DFT results

With HSE06 hybrid DFT, we obtain for V5Ni (space group Cmmm, #65) (at 6 GPa) (remark: without LO-TO splitting) a highest-frequency Γ mode without LO–TO splitting of 323 1/cm.
With MACE-MPA-0 (machine-learned potential), we obtain for AgGeTaO5 (space group C2/c, #15) (remark: without LO-TO splitting) a highest-frequency Γ mode without LO–TO splitting of 875 1/cm.
Calculations on B20 NiSi (space group P213, #198) ((001) plane strained biaxially by -3%, remaining dimensions unchanged) with HSE06 hybrid DFT (remark: without LO-TO splitting) yield a highest-frequency Γ mode without LO–TO splitting of 432 1/cm. Experimentally, NiSi (Pnma) has a highest zone-centre phonon of 398 cm⁻¹ (film, Raman scattering at room temperature).
Calculations on CaIrRuGe2 (space group I-4m2, #119) with HSE06 hybrid DFT (remark: without LO-TO splitting) yield a highest-frequency Γ mode without LO–TO splitting of 280 1/cm.
Calculations on RbCuSe (space group P63/mmc) with GGA-PBEsol (remark: without LO-TO splitting) yield a highest-frequency Γ mode without LO–TO splitting of 193 1/cm.
Calculations on Ga4TeS3 (space group P3m1, #156) (-1.5% equibiaxial strain in (0001)) with PET-MAD-S 1.6+D3(BJ) (machine-learned potential) (remark: without LO-TO splitting) yield a highest-frequency Γ mode without LO–TO splitting of 354 1/cm.
With vdW-DF3-opt2, we obtain for Sc3Te2Se (space group P-3m1, #164) (-4.5% strain applied along the [0001] axis) (remark: without LO-TO splitting) a highest-frequency Γ mode without LO–TO splitting of 236 1/cm.
Calculations on MgB (space group R-3m) with GGA-PBEsol (remark: without LO-TO splitting) yield a highest-frequency Γ mode without LO–TO splitting of 626 1/cm.
Calculations on Mn3Si (space group P63/mmc) with HSE06 hybrid DFT (remark: not the ground state; doubtful; without LO-TO splitting) yield a highest-frequency Γ mode without LO–TO splitting of 266 1/cm.
Calculations on NaBrCl2 (space group R-3m, #166) with GGA-PBEsol (remark: without LO-TO splitting) yield a highest-frequency Γ mode without LO–TO splitting of 276 1/cm.
With GGA-PBEsol, we obtain for WVGeSi3 (space group Cm) (remark: without LO-TO splitting) a highest-frequency Γ mode without LO–TO splitting of 408 1/cm.
With HSE06 hybrid DFT, we obtain for YCoAl5 (space group P4/mmm, #123) (uniaxial strain ∥ [100]: +3%, transverse dimensions constant) (remark: without LO-TO splitting) a highest-frequency Γ mode without LO–TO splitting of 396 1/cm.